We ran PET-OMat-S (machine-learned potential) on Li₂MgZnAs₂ (No. 115) and found that its C44 is 41.43 GPa, its Hill-averaged Poisson ratio is 0.190, its polycrystalline longitudinal sound velocity is 5.318 km/s, its transverse sound velocity v_t of the polycrystalline aggregate is 3.290 km/s and its Debye characteristic temperature from elastic data is 406.0 K.

We ran DFT-LDA on TiWC (No. 109) and found that its electronic DOS in a window of about ±0.4 eV centered on the Fermi energy is 0.431 states/eV per atom.

When Ba₂CaPb₃S₆ (No. 12) is calculated with r2SCAN meta-GGA, the m_e* is 0.32 m_0.

When RaAuSeF (No. 129) (with the lattice vectors of RaAuSF) is calculated with PET-MAD-S 1.6 (machine-learned potential), the lowest zone-centre optic mode frequency (negative when imaginary) is -35.49 cm-1.

We ran r2SCAN meta-GGA on Ga2TeSe (P-6m2) (-2.4% uniaxial strain along [11-20]) and found that its theoretical direct band gap is 0.855 eV. When GaTe0.5Se0.5 (alloy, monoclinic, C2/m) is measured, the band gap is 1.8 eV (nanostructure, photoluminescence).

When MgCdZn3Se5 (R3m) (on the lattice of MgCdZn3S5) is calculated with r2SCAN meta-GGA, the direction-averaged optical dielectric constant is 5.900, the n_∞ (orientational average) is 2.429 and the signed birefringence (n_ε − n_ω) is -0.010.

When SrCa₂P₂ (No. 164) is calculated with PET-OMAD-S (machine-learned potential), the mean atomic volume is 28 Å3/atom.

We ran HSEsol on BiN₂F₅ (No. 71) ([010]–[100] shear strain: +3.6%) and found that its theoretical bandgap energy is 4.4 eV.